formula, space group, system, functional, computed widest gap in the density of states around EF [eV], computed HOMO-LUMO gap [eV], expt.
CaAlSiN3, "P21, #4", "neutral oxygen interstitial, 36-atom cell", LDA, 3.473, 3.473, "undoped CaAlSiN3 (alloy, Cmc21): band gap = 5.0 eV"